Calculations on BiAgSr (P4/nmm) with r2SCAN+rVV10 yield an enthalpy of formation of -0.68 eV/atom.
Calculations on ScPSe (P4/nmm) with r2SCAN+rVV10 yield an enthalpy of formation of -1.42 eV/atom.
With HSE06 hybrid DFT, we obtain for chalcopyrite copper indium disulfide an enthalpy of formation of -0.64 eV/atom. In the lab, it shows a formation enthalpy of -222 kJ/mol (give or take 0.034, from 902 to 1,110 K, by Knudsen-cell mass spectrometry).
With r2SCAN meta-GGA, we obtain for Pt$_2$KP (P4/nmm) an enthalpy of formation of -0.53 eV/atom.
Calculations on MoSn$_7$F$_{32}$ (P4/mmm) with optB86b-vdW yield an enthalpy of formation of -2.46 eV/atom.
Calculations on full-Heusler InNi$_2$Sc with r2SCAN meta-GGA yield an enthalpy of formation of -0.46 eV/atom.
With r2SCAN meta-GGA, we obtain for rubidium metavanadate (Pbcm) an enthalpy of formation of -2.54 eV/atom.
With r2SCAN meta-GGA, we obtain for normal spinel magnesium indate an enthalpy of formation of -2.13 eV/atom.